DFT results

| formula | space group | theory | volume [Å³ per atom] | observed |
|---|---|---|---|---|
| rhombohedral Mn5Se6 | #166 | DFT (r2SCAN) | 20.5 | - |
| orthorhombic lead manganite | #62 | DFT (r2SCAN) | 13.0 | - |
| triclinic ZnMgAgF7 | #1 | DFT (r2SCAN) | 15.3 | - |
| tetragonal OsTi2 | #139 | r²SCAN+rVV10 | 15.2 | - |
| hexagonal Ga2Mn3Lu3Si | #189 | DFT (r2SCAN) | 18.8 | volume = 18.78 Å³/atom (diffraction) |
| Cs12Cr5O16F7 | R-3m | r²SCAN+U | 22.5 | - |
| monoclinic FeNa2TeO6 | #5 | r²SCAN+U | 12.1 | - |
| orthorhombic Mn3Rb2S4 | #72 | r²SCAN+rVV10 | 24.0 | - |